At the DFT (r2SCAN) level, V2NiRh [Cmcm] (+2% uniaxial strain along [100]) shows an a of 5.952 Å, a lattice parameter b of 6.408 Å, a lattice parameter c of 5.323 Å, a crystallographic density Dx of 8.619 g/cc, an average nearest-neighbor distance of 2.484 Å and a shortest V–neighbor distance in the first coordination shell of 2.389 Å.
At the DFT (r2SCAN) level, VTiSi4 [F222] (-3% biaxial strain in the (001) plane) shows an a of 4.522 Å, a lattice parameter b of 7.842 Å, a lattice parameter c of 8.502 Å, a crystallographic density Dx of 4.652 g/cc, an average nearest-neighbor distance of 2.485 Å and a shortest V–neighbor distance in the first coordination shell of 2.507 Å.
At the DFT (r2SCAN) level, Sr2Pt4SnGeSi2 [P-4m2] (at 4 GPa) shows an a of 4.336 Å, a lattice parameter c of 10.19 Å, a crystallographic density Dx of 10.43 g/cc, an average nearest-neighbor distance of 2.624 Å, a shortest Si–neighbor distance in the first coordination shell of 2.371 Å and a d_max from Si to its first coordination shell of 2.471 Å.
In experiments on Li5NBr2 (Immm), a = 6.024, b = 11.796, c = 3.907 Å (powder X-ray diffraction, on the paper's own axes). At the hybrid DFT (HSE06) level, Li5NBr2 [Immm] shows an a of 3.883 Å, a lattice parameter b of 6.018 Å, a lattice parameter c of 11.73 Å, a crystallographic density Dx of 2.527 g/cc and an average nearest-neighbor distance of 2.101 Å.
Measurements on PbTiO3 (P4mm) find a density of 7.78 g/cm³ (ceramic). According to DFT (r2SCAN), PbTiO3 [Amm2] has an a of 3.908 Å, a lattice parameter b of 5.621 Å, a lattice parameter c of 5.725 Å, a crystallographic density Dx of 8.005 g/cc and an average nearest-neighbor distance of 1.989 Å.
According to DFT (PBEsol), Pr3Sn [Pm-3m] has an a of 4.693 Å, a crystallographic density Dx of 8.701 g/cc and an average nearest-neighbor distance of 3.318 Å.
According to DFT (r2SCAN), HfZrAg8 [C2/m] (+3.6% uniaxial strain along [100]) has an a of 5.300 Å, a lattice parameter b of 14.47 Å, a lattice parameter c of 5.153 Å, a crystallographic density Dx of 10.31 g/cc, an average nearest-neighbor distance of 2.865 Å and a shortest Zr–neighbor distance in the first coordination shell of 2.899 Å.
According to DFT (PBEsol), Mn3Zn11 [Immm] (-2% biaxial strain in the (001) plane) has an a of 2.603 Å, a lattice parameter b of 11.41 Å, a lattice parameter c of 12.78 Å, a crystallographic density Dx of 7.739 g/cc, an average nearest-neighbor distance of 2.500 Å and a shortest Zn–neighbor distance in the first coordination shell of 2.439 Å.
At the DFT (PBEsol) level, MnAu3Ga [P2_1/m] (no spin) shows an a of 4.776 Å, a lattice parameter b of 4.470 Å, a lattice parameter c of 7.514 Å, a crystallographic density Dx of 15.47 g/cc and an average nearest-neighbor distance of 2.662 Å.
At the DFT (r2SCAN) level, Nb2RuPd3Si4 [P-4m2] (at 15 GPa) shows an a of 3.693 Å, a lattice parameter c of 10.47 Å, a crystallographic density Dx of 8.360 g/cc, an average nearest-neighbor distance of 2.401 Å and a first-shell ⟨d⟩ at the Pd site of 2.504 Å.
According to DFT (r2SCAN), Ba2RuFeO6 [Fm-3m] (+1.5% uniaxial strain along [111]) has an a of 8.056 Å, a crystallographic density Dx of 6.703 g/cc, an average nearest-neighbor distance of 2.159 Å, a shortest Ba–neighbor distance in the first coordination shell of 2.831 Å, a d_max from Ba to its first coordination shell of 2.868 Å and a mean transverse strain ε_trans of -0.356 %.
In the lab, LiAlO2 (γ, P41212) shows a density of 2.55 g/cm³. At the hybrid DFT (HSE06) level, LiAlO2 [I-42d] (I-4 order) shows an a of 6.235 Å, a lattice parameter b of 6.235 Å, a lattice parameter c of 8.317 Å, a crystallographic density Dx of 2.708 g/cc and an average nearest-neighbor distance of 1.823 Å.
According to DFT (r2SCAN), Ti2Nb3Ru5 [P4/mmm] (at 10 GPa) has an a of 3.042 Å, a lattice parameter c of 15.81 Å, a crystallographic density Dx of 9.988 g/cc, an average nearest-neighbor distance of 2.650 Å, a shortest Ti–neighbor distance in the first coordination shell of 2.610 Å and a d_max from Ti to its first coordination shell of 2.615 Å.
At the rev-vdW-DF2 level, BiTaSe4 [C2/m] shows an a of 13.61 Å, a lattice parameter b of 3.770 Å, a lattice parameter c of 6.997 Å, a crystallographic density Dx of 7.447 g/cc, an average nearest-neighbor distance of 2.649 Å and a lattice angle β of the conventional cell of 118.8 °.
At the DFT (PBEsol) level, TiFe2In [P4/mmm] (spins up-down-up-down) shows an a of 3.008 Å, a lattice parameter c of 5.984 Å, a crystallographic density Dx of 8.415 g/cc and an average nearest-neighbor distance of 2.559 Å.
As measured, Pt2Ge (P-62m) has a = 6.68, c = 3.53 Å (Fe2P type). According to DFT (r2SCAN), Fe2P-type Pt2Ge [P-62m] has an a of 6.728 Å, a crystallographic density Dx of 16.56 g/cc and an average nearest-neighbor distance of 2.482 Å.
At the DFT (PBEsol) level, ZrTa2Fe3 [P4/mmm] (+1.2% biaxial strain in the (001) plane) shows an a of 3.078 Å, a lattice parameter c of 9.197 Å, a crystallographic density Dx of 11.83 g/cc, an average nearest-neighbor distance of 2.628 Å, a shortest Fe–neighbor distance in the first coordination shell of 2.591 Å and a d_max from Fe to its first coordination shell of 3.078 Å.
Experiment gives TaSi2 (P6422) a = 4.78, c = 6.56 Å (C40) and a density of 9.14 g/cm³ (hexagonal, theoretical density). According to DFT (r2SCAN), C40 TaSi2 [P6_422] has an a of 4.783 Å, a lattice parameter c of 6.555 Å, a crystallographic density Dx of 9.094 g/cc, an average nearest-neighbor distance of 2.567 Å, a shortest Ta–neighbor distance in the first coordination shell of 2.604 Å and a d_max from Ta to its first coordination shell of 2.832 Å.
According to PBE+U, Co2SbAsO6 [Cmcm] has an a of 8.013 Å, a lattice parameter b of 12.55 Å and a lattice parameter c of 5.386 Å.
As measured, LiLa2NbO6 (P21/c) has a = 5.616, b = 5.767 Å (293 K, neutron powder diffraction, on the paper's own axes). At the hybrid DFT (HSE06) level, double perovskite LiLa2NbO6 (+1.2% biaxial strain in the (001) plane) shows an a of 5.667 Å, a lattice parameter b of 5.861 Å, a lattice parameter c of 9.640 Å, a crystallographic density Dx of 6.045 g/cc, an average nearest-neighbor distance of 2.077 Å and a shortest La–neighbor distance in the first coordination shell of 2.395 Å.
At the DFT (r2SCAN) level, Sc7Ge2Te2 [Imm2] (-0.75% uniaxial strain along [001]) shows an a of 4.010 Å, a lattice parameter b of 13.94 Å, a lattice parameter c of 8.816 Å, a crystallographic density Dx of 4.819 g/cc, an average nearest-neighbor distance of 2.798 Å and a shortest Te–neighbor distance in the first coordination shell of 2.860 Å.
In the lab, Bi2S3 (Pnma) shows a = 11.354, b = 3.991, c = 11.188 Å (diffraction, on the paper's own axes). In the lab, unstrained Bi2S3 (bismuthinite, Pnma) shows a density of 6.5 g/cm³ (natural mineral). According to r2SCAN+D3(BJ), bismuthinite (Bi2S3) [Pnma] (-3% uniaxial strain along [001]) has an a of 11.47 Å, a lattice parameter b of 4.011 Å, a lattice parameter c of 10.74 Å, a crystallographic density Dx of 6.915 g/cc, an average nearest-neighbor distance of 2.666 Å and a shortest Bi–neighbor distance in the first coordination shell of 2.621 Å.
At the DFT (r2SCAN) level, tungsten bronze K2LaNb5O15 (-3.6% biaxial strain in the (001) plane) shows an a of 12.17 Å, a lattice parameter c of 3.975 Å, a crystallographic density Dx of 5.199 g/cc, an average nearest-neighbor distance of 2.027 Å, a shortest O–neighbor distance in the first coordination shell of 1.873 Å and a d_max from O to its first coordination shell of 1.997 Å.
When CeNi (Cmcm) is measured, a = 3.77, b = 10.46, c = 4.37 Å (295 K, on the paper's own axes). According to DFT (r2SCAN), CeNi [Cmcm] has an a of 3.531 Å, a lattice parameter b of 10.89 Å, a lattice parameter c of 4.173 Å, a crystallographic density Dx of 8.231 g/cc, an average nearest-neighbor distance of 2.758 Å and a shortest Ce–neighbor distance in the first coordination shell of 2.796 Å.